lanthanum copper cadmium arsenide LaCuCdAs2 (P3m1) by HSE -> theoretical minimum vertical gap between the valence and conduction bands 1.30 eV, density 6.62 g/cm³, energy above the lowest-energy combination of other phases -9 meV per atom
vanadium oxide V3O4 (I4_1md) by r2SCAN+U -> theoretical minimum vertical gap between the valence and conduction bands 0.61 eV
LiAsSe2 (Cc) by HSE -> theoretical minimum vertical gap between the valence and conduction bands 1.26 eV [lab value: optical gap 1.06 eV (at an unstated temperature)]
Ce3ZrO8 (P4/mmm) by HSE -> theoretical minimum vertical gap between the valence and conduction bands 3.59 eV